zincblende ZnO, -1.2% uniaxial strain along [110] by Tersoff (force field) → mean atomic volume 11.7 Å3/atom; vs experiment: unstrained ZnO (P63mc): volume 11.90 Å³/atom (293 K, diffraction)